Calculated properties

1. rhombohedral Ba4SSe3 in R-3m, No. 166: LDA computed smallest direct gap 1.889 eV
2. tetragonal GaSnV4 in P4/mmm, No. 123, on the lattice of V4GaGe: r²SCAN (remark: without LO-TO splitting) highest zone-center phonon frequency 374 cm-1
3. rhombohedral Au2SbSi in R3m, No. 160, on the lattice of Au2GaSb: PBEsol resistivity times mean free path, ρλ (in the basal plane) 9.153 10⁻¹⁶ Ω m², resistivity times mean free path, ρλ (along c) 9.582 10⁻¹⁶ Ω m²
4. AlS in R-3m: rev-vdW-DF2 computed band gap 1.35 eV
5. monoclinic O4TeZn in P2/c, No. 13, on the lattice of ZnWO4: PET-OMAD-S (machine-learned potential) (remark: without LO-TO splitting) highest zone-center phonon frequency 757 cm-1
6. CoSnO2 in P63/mmc, on the lattice of CrSnO2: PBEsol density of states within about 0.2 eV of the Fermi level 0.210 states/eV per atom
7. cubic K2PRb in Fm-3m, No. 225: PBEsol Poisson's ratio (Hill average) 0.271, longitudinal speed of sound in a polycrystal 3.379 km/s, transverse speed of sound in a polycrystal 1.893 km/s, elastic Debye temperature 199.9 K
8. tetragonal CuPt2W in P4/mmm, No. 123, -1.5% biaxial strain in the (100) plane: WC density of states within about 0.2 eV of the Fermi level 0.451 states/eV per atom, mean Fermi velocity 5.416 10⁵ m/s
9. tetragonal InNSc2Y in P4/mmm, No. 123: HISS density of states within about 0.4 eV of the Fermi level 0.412 states/eV per atom
10. monoclinic I6PRb in C2/m, No. 12: PBEsol density 4.273 g/cm³, mean distance to the nearest neighbour 2.810 Å, lattice constant a 11.06 Å, lattice constant b 9.153 Å, lattice constant c 8.300 Å, β of the conventional cell 125.7 °
11. orthorhombic Ni2RuW in Cmmm, No. 65: SevenNet-l3i5 (machine-learned potential) volume 12.9 Å³/atom
12. tetragonal CaCu2Zn2 in I4/mmm, No. 139: HSE12 density of states within about 0.2 eV of the Fermi level 0.322 states/eV per atom
13. KSnAs in P3m1: HSE06 computed smallest direct gap 0.884 eV
14. CaAgPO4 in I-4: vdW-DF-cx volume 16.4 Å³/atom
15. orthorhombic Al3AsP2 in Imm2, No. 44: PET-MAD-S 1.6+D3(BJ) (machine-learned potential) elastic Debye temperature 477.6 K
16. tetragonal InV2 in I4/mmm, No. 139, -1.5% uniaxial strain along [001]: TM volume 15.6 Å³/atom
17. tetragonal AsCuLi2S4 in I-42m, No. 121: PBEsol elastic constant C33 63.63 GPa, elastic constant C44 14.80 GPa, Poisson's ratio (Hill average) 0.330, longitudinal speed of sound in a polycrystal 4.876 km/s, transverse speed of sound in a polycrystal 2.454 km/s, elastic Debye temperature 307.9 K
18. tetragonal BaPdSr3 in I4mm, No. 107: PBEsol volume 44.8 Å³/atom
19. ZrVC in C2/m: r²SCAN formation energy -0.61 eV/atom
20. rhombohedral Al4As4InP in R3m, No. 160, -1.5% uniaxial strain along [0001]: PBEsol energy relative to the unstrained cell 1.994 meV/atom, uniaxial stress, positive in tension -1.820 GPa
21. rhombohedral B2BaO6Sc in R-3, No. 148: r²SCAN elastic constant C33 86.74 GPa, elastic constant C44 12.63 GPa, Poisson's ratio (Hill average) 0.350, longitudinal speed of sound in a polycrystal 5.672 km/s, transverse speed of sound in a polycrystal 2.725 km/s, elastic Debye temperature 387.1 K
22. hexagonal HfNiP in P-6m2, No. 187, -1.2% biaxial strain in the (0001) plane: r2SCAN+SOC computed band gap 0.00 eV
23. ZrPt2Se4Te2 in P-3m1: r2SCAN+rVV10 (remark: without LO-TO splitting) highest zone-center phonon frequency 256 cm-1
24. hexagonal Gd2O3: HSE06 (remark: without LO-TO splitting) highest zone-center phonon frequency 479 cm-1; vs expt.: Gd2O3 (Ia-3): highest zone-centre phonon = 569 cm⁻¹ (powder, Raman)
25. orthorhombic AgLiRh4 in Pmmm, No. 47, +1.2% shear strain between [010] and [001]: r²SCAN density of states within about 0.2 eV of the Fermi level 1.107 states/eV per atom, energy relative to the unstrained cell 0.577 meV/atom, shear stress 1.100 GPa
26. tetragonal Ba3Ca in P4/mmm, No. 123, on the lattice of Ba3Sr: r²SCAN (remark: doubtful) resistivity from phonons at 300 K (in the basal plane) 118.5 μΩ cm, resistivity from phonons at 300 K (along c) 147.5 μΩ cm, electron-phonon coupling constant λ 0.385, electrons' mean free path at 300 K 3.642 nm
27. rhombohedral CrSiTe3 in R-3, No. 148, +2.4% uniaxial strain along [1-100]: rVV10 lowest optical phonon at the zone centre (negative if imaginary) 74.91 cm⁻¹
28. trigonal AgAlSe2 in P3m1, No. 156, -1.5% biaxial strain in the (0001) plane, other dimensions held: r²SCAN mean distance to the nearest neighbour 2.526 Å, shortest distance from Ag to its first shell of neighbours 2.520 Å, longest distance from Ag to its first shell of neighbours 2.773 Å
29. Pd2AuAl in P4/mmm: SG4 formation energy -0.62 eV/atom
30. tetragonal Al2As5Ga2In in I-4m2, No. 119: r²SCAN elastic constant C13 51.65 GPa, elastic constant C33 108.7 GPa, elastic constant C44 51.75 GPa, Poisson's ratio (Hill average) 0.256, Vickers hardness (empirical estimate) 6.208 GPa, longitudinal speed of sound in a polycrystal 5.140 km/s
31. orthorhombic CMoTi in Pmn2_1, No. 31: PBEsol (remark: doubtful) electron-phonon coupling constant λ 0.156, electrons' mean free path at 300 K 9.863 nm
32. Sn2ZnO2Cl2 in C2/m: r2SCAN+rVV10 lowest optical phonon at the zone centre (negative if imaginary) 83.59 cm⁻¹